Calculated properties

Calculations on the (11-20) facet of hexagonal GaRhLa (P63/mmc) (4.4 Å thick film) with SOGGA (remark: doubtful) yield a density of states within about 0.2 eV of the Fermi level of 0.665 states/eV per atom.

Calculations on monoclinic NiCo4RuFe4 (Pm) with BLYP yield a density of states within about 0.4 eV of the Fermi level of 0.940 states/eV per atom, a spin polarisation near the Fermi level of -27.47 % and a largest spin moment on one atom of 2.775 μB.

Calculations on monoclinic Co6Si3Ge (Cm) with MACE-MPA-0 (machine-learned potential) yield a bulk modulus of 197 GPa.

Calculations on the (010) facet of double perovskite OsFeCa2O6 (5.5 Å thick film) with DFT (r2SCAN) (remark: doubtful: the run may have ended in a false, metastable or unconverged electronic or spin state) yield an electron affinity of 4.34 eV.

Calculations on the (101) facet of tetragonal Sn3YLa4 (I4/mcm) (8.3 Å thick film) with DFT (r2SCAN) yield a density of states within about 0.2 eV of the Fermi level of 0.967 states/eV per atom.

Measurements on TiSi2 (Fddd) find a bulk modulus of 148.9 GPa (single crystal, Hill average of Nakamura's measured elastic constants). With hybrid DFT (HSE06), we obtain for monoclinic TiSi2 (titanium disilicide) (P21/m) a bulk modulus of 143 GPa.

With HISS, we obtain for Rh4Co5 (I4/mmm) a magnetic moment of 1.60 μB per atom.

With r2SCAN+SOC, we obtain for neutral interstitial Al in trigonal AlInLa (P31m) (27 atoms per supercell) (remark: doubtful: the cells may differ in a second way, such as a distortion that only some of them made, so their differences needn't come from the stated change) a density of states within about 0.4 eV of the Fermi level of 0.414 states/eV per atom.

With HSE12, we obtain for the (100) facet of wurtzite-derived Mg2SbN3 (Cmc21) (5.1 Å thick film) an electron affinity of 2.76 eV.

Calculations on the (10-11) facet of hexagonal iron monogermanide (7.7 Å thick film) with hybrid DFT (HSE06) (remark: doubtful) yield a work function of 4.74 eV.

With hybrid DFT (HSE06), we obtain for a neutral Co vacancy in CaCoMnGe2 (I-4m2) (25-atom cell) a density of states within about 0.4 eV of the Fermi level of 0.282 states/eV per atom, a spin polarisation near the Fermi level of 26.75 %, a net spin moment of the cell of 26.22 μB and a largest spin moment on one atom of 3.929 μB.

Calculations on TaNb3Mn2Ru6 (I4mm) with PBEsol+SOC yield a magnetic moment of 0.72 μB per atom.

Calculations on Zn incorporated on the Cu sublattice in a sheet of CuC4N2H4Cl2 (1-in-4 replacement) with r2SCAN+D3(BJ)-ATM yield an ionization energy of 5.86 eV.

With HSE12s, we obtain for the (11-20) facet of rhombohedral AlPdMgBa (R3m) (4.5 Å thick film) a density of states within about 0.2 eV of the Fermi level of 0.921 states/eV per atom.

In experiments on RhAsS (phase not stated), the band gap is 1.2 eV. With DFT (PBEsol), we obtain for cubic RhAsS (P213) a calculated band gap of 1.22 eV.

With DFT (r2SCAN), we obtain for a neutral Pt interstitial in Ca4Pt3 (R-3m) (28-atom cell) a largest shift of a host atom of 0.025 Å.